[r2SCAN+U] F8 Li2 Pu1 Ti1 (I-4, no. 82): energy above hull = 54 meV/atom, density = 5.46 g/cm³
[r2SCAN meta-GGA] Ba2 Ga1 Ir2 Sn3 (Cm, no. 8): states at Fermi level with spin-orbit coupling = 0.57 per eV per atom
[r2SCAN meta-GGA] Ca4 Nb2 O9 (P1, no. 1): mean Bader charge (Ca) = 1.59 e, mean Bader charge (Nb) = 2.82 e, mean Bader charge (O) = -1.34 e
[r2SCAN+rVV10 shifted to the HSE06 gap] BiCrSe3 (P21/m): refractive index at 589 nm (at 14° from c) = 3.53, refractive index at 589 nm (at 13° from a) = 4.11, refractive index at 589 nm (along b) = 4.42
[r2SCAN meta-GGA] Cd4 Hg1 O5 (C2/m, no. 12): bulk modulus = 145 GPa
[r2SCAN meta-GGA] Dy1 Li4 Sc3 Se8 (R-3m, no. 166): energy above hull = 8 meV/atom, density = 4.67 g/cm³
[r2SCAN+rVV10] C1 Nb1 Se2 Ta1 (P3m1, no. 156): mean interband ε2 from 800 to 2500 nm = 24
[r2SCAN+rVV10] Br6 Cs1 Th1 Tl1 (P-31c, no. 163): volume = 41 Å³/atom
[r2SCAN meta-GGA] B1 Co1 Mo1 (Pnma, no. 62) (remark: metallic, and in good metals electrons carry most of the heat): electronic thermal conductivity by Wiedemann Franz at 300 K = 18 W/(m K), bulk over shear modulus = 1.68, longitudinal sound speed = 8.04 km/s, transverse sound speed = 4.63 km/s, mean sound speed = 5.14 km/s, Debye temperature = 709 K, minimum lattice thermal conductivity = 2.1 W/(m K)
[r2SCAN+rVV10] K2 S5 (P2_12_12_1, no. 19): energy of formation = -0.7 eV/atom; vs measured: formation enthalpy = -469 kJ/mol (at 298 K, from a table of recommended values)
[r2SCAN meta-GGA] Sc6PtBi2 (P-62m): net spin moment (with spin-orbit coupling) = 4.22 μB per formula unit
[r2SCAN shifted to the HSE06 gap] Fr1 H1 O7 S2 (P-1, no. 2): refractive index at long wavelengths = 1.55, electronic permittivity = 2.39, refractive index at 589 nm = 1.56, birefringence at long wavelengths = 0.032, birefringence at 589 nm = 0.032, Abbe number = 77
[r2SCAN+U+rVV10] Cl12 Fe1 Rb4 Te1 (P4/mmm, no. 123): states at the Fermi level per eV per atom of its element (Fe 3d) = 0.28, states at the Fermi level per eV per atom of its element (Te 5s) = 0.52, states at the Fermi level per eV per atom of its element (Te 5p) = 0.003, states at the Fermi level per eV per atom of its element (Cl 3p) = 0.40
[r2SCAN meta-GGA] Cu2 Pd1 Se4 Si1 (I-42m, no. 121): elastic constant (C11) = 97.8 GPa, elastic constant (C12) = 73.2 GPa, elastic constant (C13) = 62.4 GPa, elastic constant (C33) = 85.9 GPa, elastic constant (C44) = 18.3 GPa, elastic constant (C66) = 28.7 GPa
[r2SCAN meta-GGA] Co1 N4 Ti6 (Cmcm, no. 63): states at the Fermi level = 0.48 per eV per atom
[r2SCAN meta-GGA] In1 Pd4 Sr1 (F-43m, no. 216): colour CIELAB (L*) = 83, colour CIELAB (a*) = -1, colour CIELAB (b*) = -1, colour CIELAB (C*) = 1